DFT results

At the DFT-r2SCAN level, lithium pyrosilicate (space group P-421m) shows a volume of 9.5 Å³/atom. As measured, Li6Si2O7 (P-421m) has a volume of 9.68 Å³/atom (diffraction). At the r2SCAN+U level, Y2CuFeO6 (space group P21/c) shows a volume of 11.0 Å³/atom. At the DFT-PBE level, CaTa2O6 (space group Pmc21) shows a volume of 13.3 Å³/atom. When CaTa2O6 (Pnma) is measured, the volume is 12.41 Å³/atom (diffraction). At the DFT-r2SCAN level, lithium nickel oxide (space group C2/m) shows a volume of 8.3 Å³/atom. According to r2SCANh, HgCdO2 (space group C2/m) has a volume of 16.0 Å³/atom. Measurements on it find a volume of 15.04 Å³/atom (diffraction). According to DFT-PBE, K2CrS2 (space group Ibam) has a volume of 26.7 Å³/atom. At the DFT-r2SCAN level, KCu2F6 (space group I41md) shows a volume of 14.3 Å³/atom. According to DFT-r2SCAN, Sc3NiCuSi (space group P21/m) (ISPIN = 1) has a volume of 17.6 Å³/atom. According to r2SCAN+rVV10, CsK2H3 (space group Immm) has a volume of 26.1 Å³/atom. At the DFT-PBE level, YAu (space group Pnma) shows a volume of 24.2 Å³/atom. In experiments on YAu (Pm-3m), the volume is 22.54 Å³/atom (diffraction). At the DFT-r2SCAN level, ZrTaOs2 (space group Pm-3m) shows a volume of 16.7 Å³/atom. According to DFT-PBE, platinum digermanide (space group Pa-3) has a volume of 19.1 Å³/atom. Experiment gives PtGe2 (Pnnm) a volume of 17.39 Å³/atom (diffraction). At the DFT-PBE level, GeS4 (space group I-4) (ISPIN = 1) shows a volume of 31.3 Å³/atom. At the r2SCAN+rVV10 level, thallium lead iodide (space group Cmcm) shows a volume of 40.6 Å³/atom. When it is measured, the volume is 40.81 Å³/atom (diffraction). According to r2SCAN+U, spinel cadmium indate has a volume of 13.9 Å³/atom. When CdIn2O4 (Fd-3m) is measured, the volume is 13.75 Å³/atom (diffraction). At the r2SCAN+rVV10 level, K2LiCuTe2 (space group P-6m2) shows a volume of 29.0 Å³/atom.